First-principles data

* KNi2Se2 (I4/mmm), at 8 GPa: HSE06 theoretical band gap E_g 0.00 eV [experiment: KNi2Se2 (I4/mmm) at ambient pressure: band gap 0 eV (a metal, no gap)]
* ZrGeO₄ (zirconium germanate) (Cmmm), under biaxial strain of +1.5% in the (001) plane: WC theoretical band gap E_g 1.32 eV